Simulation summary

| Formula | Symmetry | System | Functional | Remark | Result | lab value |
|---|---|---|---|---|---|---|
| tetragonal CsPt₄Zn₂ | P4/mmm, tetragonal | - | PBE | - | net magnetic moment 0.00 μB per atom | - |
| tetragonal NiPd₃Te₄ | I4̄2m, tetragonal | - | r²SCAN+rVV10 | - | calculated band gap 0.00 eV | - |
| MgZn2-type ThTc₂(101̄0) surface | - | - | PBE | - | work function 3.01 eV | - |
| orthorhombic IrPtSi₃(201) surface | Pnma, orthorhombic | - | r2SCAN | - | surface energy 1.84 J/m² | - |
| orthorhombic CsCaHfF₇ | Pbcm, orthorhombic | - | r2SCAN | - | net magnetic moment 0.00 μB per atom | - |
| GaN: GaN with 3 F added and 1 Ga removed, in charge state +1, structure e52953 | - | - | PBEsol | - | energy from the start -0.13 eV | - |
| LaCu | Pm-3m | - | r2SCAN | - | density 6.93 g/cm³; cohesive energy 4.02 eV/atom; states at Fermi level 0.676 per eV per atom | - |
| GaSb, doped with 10^19.55 cm⁻³ Be, grown at 630 °C with anion share 0.7 | - | - | HSE (33% exact exchange) defect energies in mass action | - | log10 of the holes per cm³ 19.55; log10 of the compensating charge per cm³ 15.13; log10 of the solubility per cm³ 20.01; supersaturation -0.205 eV | - |
| Ti3Cu2Ge3 | P63/mcm | - | r2SCAN | - | formation energy -0.33 eV per atom | - |
| LiZn2GaO4 | I-4 | - | r²SCAN+rVV10 | - | net magnetic moment 0.00 μB per atom | - |
| orthorhombic potassium trichloride | Pnma, orthorhombic | - | r²SCAN+rVV10 | - | density 2.29 g/cm³; energy above competing phases -34 meV/atom; cohesive energy 2.50 eV/atom | - |
| rhombohedral Li₃RhF₆ | R3, rhombohedral | - | r2SCAN | - | volume 10.0 Å³ per atom | - |
| Pb impurity in Ag at 295 °C and −1.2 GPa | - | - | PBEsol | positive pressure is hydrostatic tension | solute's relaxation volume 8.71 Å³; attempt frequency 1.63 THz | - |
| Ba2AuGe | Amm2 | (001) surface | PBE | - | surface energy 0.29 J/m² | - |
| trigonal KCu₃S₂ | P3̄m1, trigonal | - | HSE06 | - | calculated least direct gap 2.63 eV | KCu3S2 (C2/m): band gap = 1.46 eV (powder, UV-vis absorption) |
| tetragonal Tl₄UO₅ | I4/m, tetragonal | O-site N | the study of a defect (r²SCAN, against HSE06's band edges) | - | defect's formation energy in mid-gap, under the growth that favours it 2.92 eV | - |
| rhombohedral Ni₂Pd₂As₃Te₂ | R3m, rhombohedral | - | r2SCAN | - | net magnetic moment 0.00 μB per atom | - |
| orthorhombic Y₅IrPt₂Sb₂ | Cmcm, orthorhombic | - | r²SCAN+rVV10 | - | density 8.52 g/cm³; energy above competing phases 103 meV/atom; cohesive energy 5.87 eV/atom; states at Fermi level 0.48 per eV per atom | - |
| cubic CaY₂Te₄ | Fd3̄m, cubic | - | r2SCAN | - | net magnetic moment 0.00 μB per atom | - |
| LiEr2NS2 | P-3m1 | - | r2SCAN | 4f moments left out | net magnetic moment 0.00 μB per atom | - |
| rhombohedral BiHgO₂Cl | R3̄m, rhombohedral | - | HSE06 | - | calculated least direct gap 3.19 eV | - |
| monoclinic CsPb₅F₁₁ | Cm, monoclinic | element: F, temperature: 800, vacancies: 0 | PET-MAD corrected by r²SCAN, by classical dynamics | - | log10 of F's tracer diffusion coefficient (or its upper limit) at 800 K in the perfect crystal, in dynamics under a potential corrected by DFT -4.63 cm²/s; log ionic conductivity of F (or its upper limit) at 800 K in the perfect crystal 0.46 log₁₀ of S/cm | - |
| tetragonal CsPd₂PbSn | I4mm, tetragonal | - | PBE | - | net magnetic moment 0.00 μB per atom | - |
| cubic metallic lead(100) surface | Fm3̄m, cubic | - | PBE | - | work function 3.79 eV | work function = 4.01 eV ((100) face) |
| NiAs-type PtSb | P63/mmc | (11-20) surface | PBE | - | work function 4.60 eV | - |
| Ba2NiF6 | I4/mmm | - | r²SCAN+U | - | net magnetic moment 0.00 μB per atom | - |
| AlGaN:Si (Al content 32%, Si concentration 10^17.9 cm⁻³, T_growth = 1050 °C, Δμ(N) = −1.1 eV) | - | - | r²SCAN (Freysoldt) | - | log10 of the free electrons per cm³ 17.74; log10 of the cation vacancies per cm³, bound ones included 7.532; supersaturation of the donor -0.519 eV | - |
| orthorhombic CaCuAl₂ | Cmcm, orthorhombic | - | r2SCAN | - | volume 19.9 Å³ per atom | - |
| tetragonal Nb₈AsSe | P4/nmm, tetragonal | - | r2SCAN | - | density 8.05 g/cm³; energy above competing phases 71 meV/atom; cohesive energy 6.00 eV/atom; states at Fermi level 0.82 per eV per atom | - |
| orthorhombic WOS₂ | C222₁, orthorhombic | - | r²SCAN+D4 | - | net magnetic moment 0.00 μB per atom | - |
| rhombohedral Hf₂TiSe₂S₄ | R3̄m, rhombohedral | - | r2SCAN | - | net magnetic moment 0.00 μB per atom | - |
| YScNi | P-62m | - | BEEF-vdW | - | volume 21.5 Å³ per atom | - |